DFT results

- rhombohedral Mg₂Ag₃O₃ (R-3m): r²SCAN average volume per atom 12.1 Å³ per atom
- tetragonal Ni₂HfCaSb₂ (I-42d), temperature: 300: r²SCAN c-axis lattice thermal conductivity at room temperature from the Boltzmann transport equation with r2SCAN 4.36 W/mK
- tetragonal MnNd₂BaSeS₄ (I4/mcm), wavelength: 193: HSE06 with independent particles HSE06 absorption coefficient at 193 nm 122.45 per μm, ε∞ (HSE06-IPA) 6.27
- KAl3SnP4 (P63mc): HSE06 calculated band gap 1.52 eV
- tetragonal Cr₂PrSi₂C (P4/mmm): r²SCAN formation enthalpy -0.41 eV/atom
- Ba2CuWO6 (Cmc21), temperature: 300: Boltzmann equation in the hybrid HSE06 (remark: without scattering by spins) average lattice thermal conductivity at room temperature (HSE06) 1.75 W/mK, lattice contribution to the thermal conductivity at room temperature, minimized over direction (Boltzmann equation, HSE06 hybrid functional) 1.60 W/mK, max-to-min anisotropy ratio of the phonon thermal conductivity at room temperature from HSE06 BTE calculations 1.18
- orthorhombic Cd₃Tl₂Te₄ (Ibam): r²SCAN mass density 6.63 g/cm3, E_compound − E_competing phases 64 meV/atom, cohesive energy of the solid 2.26 eV/atom
- monoclinic Ga₂Hg₃S₂Cl₄ (C2/m): HSEsol, of the electrons alone, at long wavelengths refractive index anisotropy (Δn) 0.678, optical index n 2.137
- tetragonal Cd₂GeSiAs₄ (I-4): HSE06 calculated direct band gap 1.01 eV
- tetragonal In₂CuAgS₄ (I-4): r2SCANh calculated direct band gap 1.15 eV, mass density 4.82 g/cm3, E_compound − E_competing phases 7 meV/atom
- triclinic ordered Hf₀.₂₅Zr₀.₇₅O₂ (P1): DD-RSH-CAM with spin-orbit coupling calculated smallest vertical gap relative to the band gap Eg, both from DD-RSH-CAM 0.23 eV
- (10-12)-oriented hexagonal Sc₅Ge₃ surface (P6₃/mcm): r²SCAN work function 3.72 eV
- rhombohedral ErNaO₂ (R-3m): r²SCAN average volume per atom 13.4 Å³ per atom [measured: volume = 13.72 Å³/atom (diffraction)]
- La2RuCN2 (Immm), (112) surface: r2SCAN+rVV10 surface energy per unit area 0.69 J/m2
- tetragonal Y₂O₂Se (I4/mmm): r²SCAN mass density 5.44 g/cm3, E_compound − E_competing phases 45 meV/atom, cohesive energy of the solid 6.67 eV/atom
- Tl2MgF4 (I4/mmm): rev-vdW-DF2 mass density 7.28 g/cm3, E_compound − E_competing phases -7 meV/atom